First-principles data

Ba$_4$HfRu$_3$O$_{12}$ (01$\bar{1}$2) (R$\bar{3}$m, rhombohedral), outermost layer BaO, subsurface BaO$_2$, from the bulk band edges | HSE06 | ionization potential 3.8 eV
TiRhSi (Pnma), neutral Ti vacancy, Ti-rich | r²SCAN | unrelaxed formation energy 3.63 eV | change of net moment 0.0 μB
MgBeS$_2$ (I$\bar{4}$2d, tetragonal), Al atom occupying a Be lattice site | HSE06 (remark: further charges may be stable) | transition level above valence band (+1/-1) 4.07 eV | transition level below conduction band (+1/-1) 0.11 eV
Sr$_2$CrMoO$_6$ (111) (C2/m, monoclinic), outermost layer 2 O, subsurface O, from the bulk band edges | r2SCAN+U | electron affinity 3.8 eV
ZnInGaO4 (R3m), interstitial Pt | DD-RSH-CAM | transition level above valence band (+4/+2) 1.88 eV | transition level below conduction band (+4/+2) 2.59 eV
Ca$_2$GeO$_4$ (Pnma, orthorhombic), Sb atom occupying a Ge lattice site | r2SCAN with HSE06 band edges | transition level above valence band (+1/0) 3.41 eV | transition level below conduction band (+1/0) 2.06 eV | transition level above valence band (0/-1) 3.91 eV | transition level below conduction band (0/-1) 1.55 eV
massicot (PbO) | r2SCAN+rVV10 | nearest neighbours (Pb–O) 2.23 Å
CaFe$_5$O$_7$ (110) (Cmcm, orthorhombic), outermost layer a half layer of O, subsurface a half layer of Fe, a half layer of O and 2 O, from the bulk band edges | r2SCAN+U | electron affinity 3.2 eV
La$_2$MgO$_4$ (111) (Cmce, orthorhombic), outermost layer Mg$_2$O$_2$, subsurface O, from the bulk band edges | HSE06 | ionization potential 6.0 eV
cubic Y$_2$O$_3$, Si atom occupying an Y lattice site paired with a Ge atom occupying an Y lattice site | HSE06 (remark: some electrons of Ge_Y(-3) may be the host's own; some electrons of Si_Y(-2) may be the host's own) | binding energy (positive if they attract) (Fermi level at the conduction band's bottom) -0.38 eV
Hg$_2$As$_3$Br (C2/c, monoclinic), Se atom occupying a Br lattice site | r2SCAN+rVV10 with HSE06 band edges | emission width at 300 K (electron capture at charge 0) 0.21 eV
cubic diamond (C), substitutional O | r²SCAN | transition level above valence band (+2/+1) -0.09 eV | transition level above valence band (+1/0) 1.52 eV | transition level above valence band (0/-1) 3.53 eV | transition level above valence band (-1/-2) 4.61 eV [experiment: C60 (Fm-3m): defect level below the conduction band = 0.3 eV (film, for O, acceptor-like recombination centre)]
Ti$_3$O$_3$N$_2$ (Cmcm, orthorhombic), N vacancy | r2SCAN with HSE06 band edges (remark: further charges may be stable) | zero phonon line (hole capture at charge +1) 1.92 eV | relaxation energy (hole capture at charge +1) 0.62 eV | mean phonon energy (hole capture at charge +1) 65 meV | lower bound on the Huang Rhys factor (hole capture at charge +1) 9.5 | classical barrier to nonradiative capture (hole capture at charge +1) 0.68 eV | emission peak if radiative (hole capture at charge +1) 1.30 eV
SrZr(PO$_4$)$_2$ (P$\bar{1}$, triclinic), Zr-on-Sr antisite | r2SCAN with HSE06 band edges (remark: further charges may be stable) | zero phonon line (hole capture at charge +1) 4.19 eV | relaxation energy (hole capture at charge +1) 1.22 eV | mean phonon energy (hole capture at charge +1) 78 meV | lower bound on the Huang Rhys factor (hole capture at charge +1) 15.7 | classical barrier to nonradiative capture (hole capture at charge +1) 1.80 eV | emission peak if radiative (hole capture at charge +1) 2.97 eV
FeAl$_2$ (010) (Fddd, orthorhombic), outermost layer Al, subsurface Fe | r²SCAN | tensile surface stress averaged over directions -0.5 N/m
InAsS3 (Pnma), (103) surface, ending in S over As, S, 2 S, InS2 and As | r2SCAN+rVV10 | outer atoms move out from slab middle (S) 0.32 Å
Al$_2$TeSe$_2$ (I4$_1$md, tetragonal), N atom occupying a Te lattice site | HSE06 | transition level above valence band (0/-1) 1.09 eV | transition level below conduction band (0/-1) 2.19 eV
stannite Ag2CdGeSe4 (I-42m), Sb on Ge's site, in the growth that favours it most | r2SCAN+rVV10 with HSE06 band edges | formation energy with Fermi level in mid gap 0.71 eV
YIrSi (001) (Pnma, orthorhombic), outermost layer Y, subsurface Si | r²SCAN | outer atoms move out from slab middle (Y) -0.04 Å
chalcopyrite ZnGeAs$_2$, interstitial Ge | r2SCAN with HSE06 band edges | transition level above valence band (+2/0) 0.65 eV | transition level below conduction band (+2/0) 0.38 eV
Sc4CSb2 (I4/mmm), (001) surface, ending in Sc over Sb | r²SCAN | work function 3.0 eV
BaFe$_2$As$_2$ (001) (I4/mmm, tetragonal), outermost layer a half layer of Ba, subsurface As | r²SCAN | work function 1.1 eV [experiment: work function = 1.8 eV (122-type iron arsenide, (001) face, photoemission spectroscopy)]
AgGaSeS (110) (Cc, monoclinic), outermost layer Se, subsurface Ga, from the bulk band edges | r²SCAN | electron affinity 4.6 eV
Tl(IO$_3$)$_3$ (R$\bar{3}$, rhombohedral) | r2SCAN+rVV10 | exfoliation energy 37.3 meV/Å² | exfoliation energy 120 meV/atom | layer ionisation energy 7.19 eV